DFT results

Formula & Space group & Case & Functional & Remark & Result & experiment \\
\hline
AuZnIn & F-43m & - & hybrid DFT (HSE06) & - & min. optical phonon freq. at Γ (imag. as negative) 113.8 1/cm & - \\
Ni2Al2Ge & P-3m1 & - & MACE-MPA-0 (machine-learned potential) & - & min. optical phonon freq. at Γ (imag. as negative) 124.9 1/cm & - \\
MgHg3ZnTe5 & R3m, #160 & - & hybrid DFT (HSE06) & - & formation energy -0.49 eV atom⁻¹ & - \\
In2GaAl2P5 & I-4m2 & - & DFT (LDA) & - & volume 21.8 A^3/atom & - \\
Mo2Ge & P4/nmm & - & DFT (LDA) & - & formation energy -0.03 eV atom⁻¹ & - \\
Cd5S3Te2 & I-4m2 & - & DFT (LDA) & - & CBM effective mass 0.06 m₀ & - \\
SnGe13 & I-4m2, #119 & - & DFT (r2SCAN) & without LO-TO splitting & highest-frequency Γ mode without LO–TO splitting 289 1/cm & - \\
Zn2HgPI3 & Pm, #6 & - & hybrid DFT (HSE06) & - & formation energy -0.54 eV atom⁻¹ & - \\
Cs2HgTe2 & I4/mmm, #139 & - & MACE-MPA-0 (machine-learned potential) & doubtful: it relaxed to a cell whose proportions differ from the given one's by over 8% & min. optical phonon freq. at Γ (imag. as negative) 22.32 1/cm & - \\
NaCl-type cadmium selenide & - & - & rMS-RPBEl & - & electronic density of states near the Fermi level (within about 0.4 eV) 0.362 states/eV per atom & - \\
Al2PAs & Pmc2_1, #26 & at the lattice parameters of Al2PSb & DFT (r2SCAN) & - & average nearest-neighbor distance 2.493 Å; ⟨dNN⟩ (As site, 4-fold coordination) 2.556 Å & - \\
calcium metaniobate & C2/m, #12 & - & DFT (LDA) & doubtful: it includes the strain energy of another functional's geometry & formation energy -3.24 eV atom⁻¹ & CaNb2O6 (Pbcn): formation enthalpy -2675.2 kJ/mol (298 K) \\
CuRhSe2 & R-3m, #166 & - & hybrid DFT (HSE06) & - & calculated Eg 0.00 eV & - \\
SnSi3 & P3m1, #156 & - & DFT (LDA) & - & electronic density of states near the Fermi level (within about 0.4 eV) 0.122 states/eV per atom & - \\
NaSrRhF6 & P312, #149 & - & HISS & doubtful & CBM effective mass 4.18 m₀ & - \\
TaNbP2 & Pmm2, #25 & - & DFT (r2SCAN) & - & electronic density of states near the Fermi level (within about 0.2 eV) 0.096 states/eV per atom & - \\
cubic perovskite cesium magnesium chloride & - & - & hybrid DFT (HSE06) & - & calculated direct gap Eg,dir 5.672 eV & CsMgCl3 (P63/mmc): band gap 8.5 eV \\
HfPtSSe3 & P3m1, #156 & - & r²SCAN+D3(BJ) & - & min. optical phonon freq. at Γ (imag. as negative) 22.72 1/cm & - \\
InAl2NSb2 & Imm2, #44 & - & DFT (PBEsol) & - & min. optical phonon freq. at Γ (imag. as negative) 59.42 1/cm & - \\
AgHg2GaS4 & I-42m & - & hybrid DFT (HSE06) & - & calculated Eg 1.19 eV & - \\
HfSn2C3 & P3m1, #156 & - & MACE-MPA-0 (machine-learned potential) & without LO-TO splitting & highest-frequency Γ mode without LO–TO splitting 572 1/cm & - \\
Pt3Al & Pm-3m & -1.5% uniaxial strain along [111] & MACE-MPA-0 (machine-learned potential) & - & min. optical phonon freq. at Γ (imag. as negative) 91.86 1/cm & - \\
Na2AcLuSe4 & P2/m, #10 & - & DFT (r2SCAN) & doubtful & CBM effective mass 0.50 m₀ & - \\
In2Al4N3Sb3 & P3m1, #156 & - & DFT (PBEsol) & - & volume 20.4 A^3/atom & - \\
W3TaRh2 & Fmm2, #42 & - & PBEsol+DMFT & - & largest persistent d-electron local moment in the paramagnet 0.000 μB; maximum instantaneous local moment of a d shell 1.275 μB; quasiparticle mass renormalization 1.015 & - \\
CrB-type yttrium monosilicide & Cmcm, #63 & biaxially strained by +3% in the (100) plane & WC & - & electronic density of states near the Fermi level (within about 0.2 eV) 0.613 states/eV per atom; mean Fermi speed 3.947 10⁵ m/s & - \\
TaNb3Se2 & P4mm, #99 & biaxially strained by +3% in the (001) plane & LDA (VWN) & - & calculated Eg 0.00 eV & - \\
CaMgAu2 & P4/mmm, #123 & - & SCAN & - & electronic density of states near the Fermi level (within about 0.4 eV) 0.372 states/eV per atom & - \\
yttrium fluorosulfide & Pnma, #62 & biaxially strained by -2% in the (001) plane & DFT (LDA) & - & calculated Eg 2.86 eV & - \\
Rh10SnPb & C2/m, #12 & - & mBEEF & - & volume 14.6 A^3/atom & - \\
HfZr3O8 & P2/m, #10 & - & DD-PBE0 & - & calculated direct gap Eg,dir 5.743 eV & - \\
CaLaPdGa & F-43m, #216 & - & hybrid DFT (HSE06) & - & electronic density of states near the Fermi level (within about 0.2 eV) 0.604 states/eV per atom; mean Fermi speed 5.020 10⁵ m/s; GH 18.68 GPa; modulus of elasticity (Hill average) 50.38 GPa; second-order elastic constant C11 72.16 GPa; second-order elastic constant C12 47.19 GPa & - \\